{"compound": "hexagonal delafossite ScCuO₂", "measured": "volume = 12.78 Å³/atom (200 K, diffraction)", "method": "DFT-PBEsol", "volume per atom [Å³ per atom]": 13}
{"compound": "Hg2Be4Se3Te3", "space_group": "P3m1", "method": "r2SCAN0", "calculated min. direct gap [eV]": 1.481}
{"compound": "Hf₂Co₃Fe", "space_group": "R-3m", "method": "DFT-PBEsol", "DOS near EF (about ±0.2 eV) [states/eV per atom]": 1.080, "spin polarisation in the vicinity of the Fermi level [%]": -19.20, "maximum spin magnetic moment on a single atom [μ_B]": 1.781}
{"compound": "YOBr", "space_group": "R-3m", "method": "r2SCAN+rVV10", "conduction-band effective mass [m_0]": 1.22}
{"compound": "LaYSbBi", "space_group": "R3m", "system": "[11-20] axis strained uniaxially by +1%", "method": "DFT-PBEsol", "DOS near EF (about ±0.2 eV) [states/eV per atom]": 0.164, "average electron speed at the Fermi level [10⁵ m/s]": 6.020, "E(ε) − E(0) [meV per atom]": 0.593, "longitudinal stress in uniaxial tension (+) or compression (−) [GPa]": 0.594}
{"compound": "Co₄Al₃Ge", "space_group": "Pmmm", "method": "PBEsol+DMFT", "max. long-lived d moment (PM state) [μ_B]": 0.287, "maximum instantaneous local moment of a d shell [μ_B]": 1.341, "quasiparticle mass enhancement": 1.543}
{"compound": "ordered NaLiMg₀.₅Zn₀.₅Te₂", "space_group": "Cm", "system": "[010] axis strained uniaxially by +2.4%", "method": "DFT-PBEsol", "volume per atom [Å³ per atom]": 27}
{"compound": "ordered CdSe₀.₅Te₀.₅", "space_group": "Pmn2₁", "method": "PET-MAD-S 1.6+D3(BJ) (machine-learned potential)", "volume per atom [Å³ per atom]": 31}
{"compound": "WHf₂SSe₅", "space_group": "Cm", "system": "at the lattice parameters of VHf₂SSe₅", "method": "r2SCAN+D3(BJ)", "mean nearest-neighbour distance [Å]": 2.566, "mean W-site bond distance (CN = 6) [Å]": 2.560}
{"compound": "BaIrPtO₆", "space_group": "P312", "system": "biaxial ε∥ = +0.5%, (0001) plane", "method": "DFT (r2SCAN)", "net magnetization [μB per atom]": 0.3}
{"compound": "W₂MoCo₃", "space_group": "Pmm2", "method": "PET-OMAD-S (machine-learned potential)", "volume per atom [Å³ per atom]": 13}
{"compound": "FeAu", "space_group": "Pm-3m", "method": "GAM", "remark": "not the ground state; doubtful", "average electron speed at the Fermi level [10⁵ m/s]": 2.512}
{"compound": "Sc2TaCo", "space_group": "Imm2", "method": "OFR2", "volume per atom [Å³ per atom]": 18}
{"compound": "AuHg₂GaTe₄", "space_group": "I-42m", "method": "DFT (r2SCAN)", "heat of formation [eV/atom]": -0.2}
{"compound": "Hf₅Fe₄Al", "space_group": "P4/mmm", "method": "hybrid DFT (HSE06)", "net magnetization [μB per atom]": 0.1}
{"compound": "La₃Pd₂O₇", "space_group": "I4/mmm", "method": "DFT (r2SCAN)", "DOS near EF (about ±0.4 eV) [states/eV per atom]": 0.171}
{"compound": "MnFe₄Pd₂Ni", "space_group": "P4/mmm", "system": "[100] axis strained uniaxially by -1.2%", "method": "DFT (r2SCAN)", "calculated Eg [eV]": 0.0}
{"compound": "YLu₂Sc₃Pd₆", "space_group": "Immm", "system": "+1% strain along the [001] axis, no transverse cell relaxation", "method": "HISS", "calculated Eg [eV]": 0.0}
{"compound": "Ba₂Ru₂O₇", "space_group": "Fd-3m", "method": "PET-OMat-S (machine-learned potential)", "volume per atom [Å³ per atom]": 14}
{"compound": "GeTe2", "space_group": "Pa-3", "system": "on the lattice of PbTe2", "method": "DFT (r2SCAN)", "ν (Hill average)": 0.132, "polycrystalline longitudinal sound velocity [km/s]": 2.432, "S-wave velocity of the polycrystalline material [km/s]": 1.584, "Debye temperature from elastic wave velocities [K]": 152.9}
{"compound": "YbGa2Al2", "space_group": "I4/mmm", "method": "r2SCAN-L", "remark": "4f levels left out", "calculated Eg [eV]": 0.0}
{"compound": "ordered Li₄Sn₀.₅Si₀.₅O₄", "space_group": "Amm2", "method": "hybrid DFT (HSE06)", "calculated Eg [eV]": 5.3}
{"compound": "CaGe₂S₃", "space_group": "P-3m1", "method": "HISS", "conduction-band effective mass [m_0]": 0.27}
{"compound": "Cs₂TlCrF₆", "space_group": "Fm-3m", "method": "hybrid DFT (HSE06)", "ν (Hill average)": 0.333, "polycrystalline longitudinal sound velocity [km/s]": 3.163, "S-wave velocity of the polycrystalline material [km/s]": 1.584, "Debye temperature from elastic wave velocities [K]": 195.3}